Na3TlTe3 (space group Pm-3m)
functional: DFT-PBE
formation energy: -0.51 eV per atom

Sb2FeGaO6 (space group R3)
functional: PBEsol+U
max. atomic spin moment ms: 4.171 Bohr magnetons

WMoSTe3 (space group Cm), sheet, 3 layers
functional: HSE06@PBE
remark: doubtful
electron affinity: 4.29 eV

TiSnSSe3 (space group Pm)
functional: rev-vdW-DF2
electronic density of states near the Fermi level (within about 0.4 eV): 0.351 states/eV per atom

Na2LiTlTe3 (space group P4/mmm)
functional: DFT-PBE
remark: doubtful: the cell and its end members may not have kept one structure
ΔE_mix vs. Pm-3m Li3TlTe3 and Pm-3m Na3TlTe3: 5.285 meV per atom

3C-SiC, (110) face, 9.3 Å film, hydrogen-capped
functional: PBE0@PBE
calculated energy band gap: 3.61 eV
measured: bulk SiC (3C, zincblende, F-43m): band gap 2.4 eV (298 K)

Zr2Hf4C5N (space group C2)
functional: DFT-PBEsol
electronic density of states near the Fermi level (within about 0.4 eV): 0.159 states/eV per atom

La3Sc (space group Imm2)
functional: DFT-PBEsol
electronic density of states near the Fermi level (within about 0.2 eV): 1.718 states/eV per atom
Fermi velocity averaged over the Fermi surface: 2.159 10⁵ m/s

MgCdSn2O6 (space group R3), Al substituting for Sn (site 1 of 2), 25% Al
functional: DFT-r2SCAN
net spin magnetization integrated over the cell: 1 Bohr magnetons
max. atomic spin moment ms: 0.125 Bohr magnetons

sulvanite (Cu3VS4), Ti dopant on a vanadium site, 1 in 4
functional: DFT-PBE
substitution energy: -0.35 eV

Li2IrReO6 (space group R-3), (11-20) face, 7.7 Å film
functional: DFT (LDA)
remark: doubtful: it includes the strain energy of another functional's geometry
surface formation energy: 1.77 J/m²

WP2 (space group Cmc21), (010) face, 22.4 Å film
functional: DFT-PBE
mean nearest-neighbor separation: 2.286 angstrom
slab thickness between the outermost nuclei: 21.44 angstrom
smallest interatomic separation: 2.158 angstrom

Ba3Sr2Ta2Nb2O15 (space group P3m1), neutral Nb self-interstitial, 24-atom cell, from the pure elements
functional: SevenNet-l3i5+D3(BJ) (machine-learned potential)
defect formation enthalpy ΔHf: 2.29 eV

TiSiGe (space group F222), (110) surface, 4.2 Å film
functional: optB88-vdW
remark: doubtful
WF: 3.94 eV

SiGe (space group Pm)
functional: DFT-PBE
lattice parameter along the a axis: 6.867 angstrom
unit-cell edge length b: 3.973 angstrom
c: 6.867 angstrom

Sr2ZrTiO6 (space group Fm-3m)
functional: DFT-PBEsol
crystallographic density Dx: 5.275 g cm⁻³
mean nearest-neighbor separation: 2.137 angstrom
lattice parameter along the a axis: 8.024 angstrom
Ti–neighbour distance averaged over the 6 closest atoms: 1.947 angstrom
Zr–neighbour distance averaged over the 6 closest atoms: 2.065 angstrom

BiSbSe2Te (space group R-3m), free-standing 2D crystal, 1 layer
functional: PBE+D3(BJ)
valence band maximum below the vacuum level: 5.56 eV

rhombohedral LiNbO3 (space group R3c)
functional: GW (G0W0 from PBE)
calculated energy band gap: 5.00 eV
measured: band gap 4.0 eV (approximate)

Ti2CuAl (space group Cmmm), Zr dopant on a Ti site, 12.5% Zr
functional: DFT-PBEsol
electronic density of states near the Fermi level (within about 0.4 eV): 0.920 states/eV per atom

mitrofanovite Pt3Te4 (space group R-3m), (10-11) surface, 3.4 Å film
functional: PET-OMAD-S (machine-learned potential)
surface formation energy: 0.61 J/m²

SbTaSe4 (space group Cm)
functional: DFT (LDA)
electronic density of states near the Fermi level (within about 0.2 eV): 0.344 states/eV per atom

Co3Ag (space group I4/mmm), (100) face, 7.4 Å film
functional: DFT-PBE
WF: 4.51 eV

2H-MoTe2 (space group P63/mmc)
functional: rev-vdW-DF2
calculated smallest direct gap: 0.999 eV
measured: smallest direct gap 1.06 eV (roughly, as the A exciton's energy, at an unstated temperature, by spectroscopic ellipsometry, on exfoliated multilayer flakes)

Sn3Ge2SiN8 (space group C2/m), neutral antisite Si on the Sn sublattice (6-fold site), 28-atom cell, from the pure elements
functional: AM05
remark: doubtful: it includes the strain energy of another functional's geometry
defect formation enthalpy ΔHf: -3.23 eV